| Crystal | Symmetry | Functional | Result | measured |
|---|---|---|---|---|
| Cs2CeSe2I2 | I4/mmm | HSE06 | calculated minimum direct band gap 0.94 eV; calculated energy gap including spin-orbit interaction 0.75 eV; calculated smallest direct gap including spin–orbit coupling (SOC) 0.75 eV | - |
| C₈H₄B₂S₆ | P2₁/c, no. 14 | r²SCAN+rVV10 | volume 15 Å³/atom | volume 15.02 Å³/atom (173 K, diffraction) |
| Ba4GaIr2O10 | Cmc21 | r2SCAN | volume 15 Å³/atom | - |
| Al8 Cr4 Nd1 | I4/mmm, no. 139 | r2SCAN | bulk elastic modulus 96 GPa | - |
| In1 Nb1 Ni1 S3 | Cmcm, no. 63 | r2SCAN | formation enthalpy -0.8 eV atom⁻¹ | - |
| Ra2CeUO6 | Fm-3m | r²SCAN+U | energy distance to the opposite-spin VBM 1.75 eV | - |
| Ge1 Mg1 Rh1 Ru1 | F4̄3m, no. 216 | r2SCAN | bare intraband plasma frequency ħω_p 5.94 eV; lowest plasmon energy 19.43 eV; solar-weighted absorptance of an optically thick sample 46 %; visible light transmittance of a 10 nm film 28 %; average imaginary part of the interband relative permittivity (800–2500 nm) 9.6 | - |
| Ce1 S7 Sr3 | Imm2, no. 44 | HSE06 | calculated minimum direct band gap 2.04 eV; calculated energy gap including spin-orbit interaction 1.81 eV; calculated smallest direct gap including spin–orbit coupling (SOC) 1.90 eV | - |